Computed values

monoclinic Ge5STe4 [Cm], (010) face, 8.1 Å film by GGA-PBEsol -> ionization potential (IP) 4.53 eV
RuCoSi2, film, in (100) orientation,, about 9 Å thick, with Pt for the outermost Ru by DFT-LDA -> magnetization M 0.00 μB/atom
orthorhombic CaCl2 [Pnnm], (001) surface, 8.2 Å film by rSCAN -> ionization potential (IP) 7.52 eV
Sc2AlN3 [I4/mmm], (001) surface, 13.0 Å film by DFT-LDA -> ionization potential (IP) 3.46 eV
hexagonal HfZrFe4 [P-6m2] by PET-OMat-S (machine-learned potential) -> B_0 106 GPa
monoclinic barium metatitanate [Pm], Ti_Ba[0] center, 30-atom cell by RPBE (remark: doubtful: the moment doesn't fit the electron count, so bands are partly filled on this k-mesh) -> total magnetic moment per cell 1.338 μB, highest spin magnetic moment among all atomic sites 0.885 μB
HfTiV2O8, 2D sheet by GGA-PBEsol (remark: doubtful) -> average DOS within approximately ±0.4 eV of the Fermi level 0.488 states/eV per atom, spin polarization around the Fermi energy 98.33 %
Si2AsP, 2D sheet by r2SCAN meta-GGA -> EA 3.82 eV
triclinic Sn2S3Se [P1] by PBE0@PBE -> calculated E_gap 3.38 eV
Bi2S2BrCl [Pmn21] by DFT-LDA -> electron effective mass m* 0.40 m_0
Ti2SiGe [C2/m], neutral Ge vacancy, 28-atom cell, from the pure elements by DFT-LDA (remark: doubtful: it includes the strain energy of another functional's geometry) -> ΔE_f 2.22 eV
Hf4CN3 [Pm-3m] by SevenNet-0 (machine-learned potential) -> θ_D from the mean sound velocity 419.9 K
BaSr2Ti3O9 [P-3m1] by rigid-ion Morse (force field) -> polycrystalline shear modulus in the Voigt-Reuss-Hill approximation 92.46 GPa, isotropic Young's modulus in the Voigt–Reuss–Hill (VRH) scheme 234.1 GPa, highest Γ-point phonon frequency of the simulation cell 787.8 1/cm, Poisson's ratio (Voigt–Reuss–Hill average) 0.266, polycrystalline longitudinal sound velocity 7.332 km s⁻¹, transverse wave speed c_T in a polycrystalline solid 4.142 km s⁻¹
NbVO5 [Pmn21], (100) surface, 9.3 Å film by GGA-PBE -> EA 5.08 eV
orthorhombic tridymite (silicon(IV) oxide) [C2221], (110) face, 4.4 Å film by HSE06@PBE -> calculated minimum direct band gap 7.366 eV [expt.: bulk SiO2 (P42/mnm): optical gap = 8.75 eV (single crystal, 290 K, optical absorption threshold)]
iron monosilicide, film, in (10-10) orientation,, about 7 Å thick, with Pb for the outermost Si by GGA-PBE -> average DOS within approximately ±0.2 eV of the Fermi level 0.994 states/eV per atom, spin polarization around the Fermi energy -33.17 %, highest spin magnetic moment among all atomic sites 1.829 μB
orthorhombic Nb2MoN3 [Cmcm] by DFT-LDA -> average DOS within approximately ±0.4 eV of the Fermi level 0.322 states/eV per atom, polycrystalline shear modulus in the Voigt-Reuss-Hill approximation 203.2 GPa, isotropic Young's modulus in the Voigt–Reuss–Hill (VRH) scheme 515.3 GPa, Poisson's ratio (Voigt–Reuss–Hill average) 0.268, polycrystalline longitudinal sound velocity 8.481 km s⁻¹, transverse wave speed c_T in a polycrystalline solid 4.775 km s⁻¹
Sn4As3 [R-3m] by DFT-LDA (remark: doubtful) -> average DOS within approximately ±0.2 eV of the Fermi level 0.365 states/eV per atom
HfMoCN [P3m1], (11-20) surface, 8.8 Å film by GGA-PBE (remark: doubtful: it includes the strain energy of another functional's geometry) -> surface energy 2.67 J/m²
InGaSb2 [P3m1] by GGA-PBE -> lowest zone-center optical phonon frequency (negative if imaginary) 32.78 1/cm
A-type Y2O3 [P-3m1], (11-20) surface, 11.0 Å film by DFT-LDA -> ionization potential (IP) 4.69 eV
tetragonal aluminium arsenide [I-4m2], Sn_As center, under +1.5% of biaxial strain in the (001) plane, 1 in 27 by rVV10 (remark: doubtful: the moment doesn't fit the electron count, so bands are partly filled on this k-mesh) -> calculated maximum bandgap in the neighbourhood of the Fermi energy 0.859 eV, calculated HOMO-LUMO gap 0.000 eV [expt.: undoped AlAs (zincblende, F-43m): band gap = 2.15 eV (300 K, indirect)]
tetragonal tantalum monoarsenide [I41md], (110) face, 7.3 Å film by PW91 (remark: doubtful: it includes the strain energy of another functional's geometry) -> surface energy 1.83 J/m²
trigonal Cd2SeTe [P3m1], (11-20) face, 6.8 Å film by PBE+D3 -> calculated minimum direct band gap 1.644 eV